PBEsol+DMFT predicts that manganese telluride (MnTe) (#136) (remark: not the ground state) has a largest persistent d-electron local moment in the paramagnet of 4.271 μB and an instantaneous d-shell moment (maximum over sites) of 4.328 μB. HSE06 hybrid DFT gives the Ti-Ni-Cu-Al compound TiNiCu₄Al₂ (#47) ((010) in-plane biaxial strain of -2%) a volume of 12.7 Å3/atom. PET-OMAD-S (machine-learned potential) gives Ca2Cu2AsSb (Pmma) a volume of 21.0 Å3/atom. r2SCAN meta-GGA predicts that Ca1 O8 Rb2 Se2 (#166) ((0001) in-plane biaxial strain of -1.5%) has an effective mass of electrons of 0.52 m_0. DFT (PBEsol) gives CaCu2Zn3O6 (P31m) a magnetization M of 0.17 μB/atom. HSE06+D3 gives C₆H₄F₄Br₂P₂ (#2) a calculated density of 2.113 g cm⁻³, an average distance from each atom to its closest neighbor of 1.337 Å, a lattice constant a of 6.047 Å, a cell length b of 6.576 Å, a cell length c of 8.726 Å and an average of the 2 shortest interatomic distances from the P site of 1.724 Å. HSE06 hybrid DFT gives the vanadium molybdenum germanide V₂MoGe₂ (#127) a volume of 14.1 Å3/atom. r2SCAN+D4 predicts that Ba1 La1 N1 Se1 (#29) has a computed band-gap energy of 1.50 eV. EAM (force field) predicts that the Cu-Pt-Al compound Cu₃Pt₉Al₄ (#38) (remark: doubtful: it relaxed to a cell whose proportions differ from the given one's by over 8%) has a compression modulus of 219 GPa. HISS+SOC predicts that the Ag-In compound Ag₂In₅ (#12) has an electronic DOS in a window of about ±0.2 eV centered on the Fermi energy of 0.330 states/eV per atom. PBEsol+DMFT gives the Gd-Pd-Bi compound GdPdBi (#131) a largest persistent d-electron local moment in the paramagnet of 0.000 μB, an instantaneous d-shell moment (maximum over sites) of 0.730 μB and a quasiparticle mass enhancement of 1.004. DFT (PBEsol) gives the iron ruthenium oxide FeRuO₄ (#109) (using the FeSbO₄ cell parameters) (remark: doubtful) an electronic DOS in a window of about ±0.4 eV centered on the Fermi energy of 0.660 states/eV per atom and a highest spin magnetic moment among all atomic sites of 3.165 μB. r2SCAN meta-GGA gives the magnesium scandium oxide Mg₃Sc₂O₆ (#160) a computed band-gap energy of 2.93 eV. AM05 predicts that the Ti-Ni-Co compound TiNiCo₂ (#123) has a magnetization M of 0.41 μB/atom. MN12-SX gives Bi1 S3 Sb2 Sc1 Te3 (#6) a computed smallest direct gap of 1.207 eV and a median optical transition energy of 3.065 eV. DFT (PBEsol) gives the Ti-Co-Au compound Ti₆CoAu (#139) a compression modulus of 142 GPa. Measurements on unstrained TiPd (Pm-3m) find a volume of 16.08 Å³/atom (diffraction). HSE06 hybrid DFT predicts that B19 TiPd (Pmma) (-1.2% uniaxial strain along [100]) has a volume of 15.3 Å3/atom. DFT-LDA gives the Ti-Nb compound TiNb₄ (#12) (-1.6% [100] uniaxial strain) an electronic DOS in a window of about ±0.2 eV centered on the Fermi energy of 1.551 states/eV per atom. When unstrained TiSi (Pnma) is measured, the band gap is 0 eV (metallic, no gap). r2SCAN meta-GGA predicts that titanium monosilicide (TiSi) (#65) (+0.5% [001] uniaxial strain) has a computed band-gap energy of 0.00 eV. r2SCAN meta-GGA predicts that the niobium manganese oxide Nb₃MnO₆ (#182) has an enthalpy of formation of -2.55 eV atom⁻¹. In the lab, Fe (Im-3m) shows an ordered moment of 2.2 μB (bcc, for Fe, 0 K, neutron diffraction) and a magnetic anisotropy constant of 0.05 MJ/m³ (α, 298 K). DFT-LDA predicts that bcc iron (#229) has an electronic DOS in a window of about ±0.2 eV centered on the Fermi energy of 0.987 states/eV per atom, a ⟨v_F⟩ of 4.256 10⁵ m/s, a DOS spin polarization near E_F of 36.30 %, a highest spin magnetic moment among all atomic sites of 2.008 μB, a MAE (positive for easy axis) of 0.000 meV atom⁻¹ and a K_MCA (> 0 for an easy axis) of 0.000 MJ/m³. DFT (PBEsol) predicts that the tantalum cobalt boride TaCo₂B₄ (#71) has a volume of 8.3 Å3/atom. DFT-LDA gives the Pt-Ni compound PtNi₄ (#87) ((001) in-plane biaxial strain of +2.4%, no out-of-plane cell relaxation) an electronic DOS in a window of about ±0.2 eV centered on the Fermi energy of 1.660 states/eV per atom, a DOS spin polarization near E_F of -74.28 % and a highest spin magnetic moment among all atomic sites of 0.642 μB. TM gives the sodium lithium tantalum sulfide NaLiTa₂S₄ (#164) an enthalpy of formation of -1.35 eV atom⁻¹.